First-principles data

formula & symmetry & system & functional & remark & result & measured \\
\hline
InGaSSe & P2/m & - & HISS & - & calculated smallest direct gap 2.659 eV; hole mass (harmonic mean over directions) 0.529 m_e & - \\
CuAlSeTe & Cc & (010) surface plane, 4.1 Å thick layer & HSE06 & - & calculated smallest direct gap 3.317 eV & - \\
TaVO5 & P4/n & - & WC & - & calculated smallest direct gap 1.851 eV & - \\
LaSeO3F & P21/m & - & HSE06 & - & calculated smallest direct gap 5.929 eV & - \\
MgNiO3 & Pnma & (001) surface, 4.9 Å film & LDA & - & calculated smallest direct gap 0.344 eV & - \\
Pb2CdS3 & Imm2 & (100) surface plane, 4.2 Å thick layer & SCAN+rVV10 & - & calculated smallest direct gap 2.090 eV & - \\
GaSiO3 & P-31m & (11-20) surface plane, 9.4 Å thick layer & WC & - & calculated smallest direct gap 3.253 eV & - \\
ScInN2 & P3m1 & (11-20) surface plane, 7.1 Å thick layer & HISS & - & calculated smallest direct gap 2.616 eV & - \\
wurtzite CdO & - & (11-20) surface plane, 14.5 Å thick layer & HSE06 & - & calculated smallest direct gap 1.476 eV & bulk CdO (rocksalt, Fm-3m): smallest direct gap = 2.35 eV (direct optical gap) \\
MgLa2SnO6 & R-3 & (11-20) surface plane, 11.4 Å thick layer & HSE12 & - & calculated smallest direct gap 4.772 eV & - \\
HfO2 & C2/m & (010) surface plane, 11.8 Å thick layer & HSE06 & - & calculated smallest direct gap 5.450 eV & bulk HfO2 (phase not stated): smallest direct gap = 5.9 eV \\
Li2SrAg2P2 & R-3m & (10-11) surface, 11.0 Å film & rev-vdW-DF2 & - & calculated smallest direct gap 0.276 eV & - \\
HfSnPtSe6 & R3 & ultrathin sheet, 2-layer-thick film & HSE06+D3(BJ) & - & calculated smallest direct gap 1.965 eV; hole mass (harmonic mean over directions) 0.353 m_e & - \\
As4S3Te3 & Cm & sheet, 2 layers & rev-vdW-DF2 & doubtful: the gap is so narrow that the bands may be crossed or inverted & calculated smallest direct gap 0.307 eV & - \\
Ti2Fe3Sb2 & R3m & - & r2SCAN & - & calculated smallest direct gap 0.961 eV & - \\
AuAsO3 & C2/m & (100) surface plane, 9.7 Å thick layer & HISS+SOC & - & calculated smallest direct gap 1.364 eV & - \\
BeCd4SSe4 & R3m & (11-20) surface plane, 8.2 Å thick layer & N12-SX & - & calculated smallest direct gap 2.532 eV & - \\
YSO & Cmce & (110) surface, 5.1 Å film & HSE06 & - & calculated smallest direct gap 3.356 eV & - \\
MgCd2SSe2 & P3m1 & (11-20) surface plane, 3.9 Å thick layer & HISS+SOC & - & calculated smallest direct gap 3.286 eV & - \\
LaAlO3 & C2/c & (001) surface plane, 11.3 Å thick layer & r2SCAN & - & calculated smallest direct gap 3.878 eV & bulk LaAlO3 (perovskite, R-3c): band gap = 5.6 eV \\
InS & R-3m & - & rVV10 & - & calculated smallest direct gap 0.328 eV & InS (Pnnm): smallest direct gap = 2.45 eV (single crystal, 290 K, electroreflectance) \\
Sr2AlBiO6 & I4/m & (100) surface plane, 8.3 Å thick layer & HSE06 & - & calculated smallest direct gap 1.727 eV & - \\
Y2HfO5 & Cmcm & - & PBEsol & - & calculated smallest direct gap 4.371 eV & - \\
Pb3SSeTe & C2/m & - & PBEsol & - & calculated smallest direct gap 0.246 eV & - \\
BaCaBiBr & R-3m & (10-11) surface plane, 9.0 Å thick layer & HSE06 & - & calculated smallest direct gap 2.137 eV & - \\
Bi3InSb2Te9 & Cm & ultrathin sheet, number of layers: 1 & HSEsol+SOC & - & calculated smallest direct gap 0.693 eV & - \\
Sc2GaAlN4 & C2/m & - & HSE06 & - & calculated smallest direct gap 2.824 eV & - \\
pyrite-type GeN2 & - & (001) surface plane, 4.7 Å thick layer & PBEsol & - & calculated smallest direct gap 1.580 eV & - \\
Hf2N2O & C2/m & - & PBEsol & - & calculated smallest direct gap 2.213 eV & - \\
PbSnO3 & C2/m & - & revTPSS & - & calculated smallest direct gap 2.260 eV & PbSnO3 (Fd-3m): band gap = 2.8 eV (powder, UV-vis diffuse reflectance) \\
Ba2NF & R-3m & (10-10) surface plane, 3.4 Å thick layer & HSE03 & doubtful: the gap is so narrow that the bands may be crossed or inverted & calculated smallest direct gap 0.690 eV & - \\
BaS3 & Aea2 & - & HISS & - & calculated smallest direct gap 2.652 eV & BaS3 (P-421m): optical gap = 2.6 eV (give or take 0.1, at room temperature, from a Tauc plot of transmittance, on a polycrystalline film) \\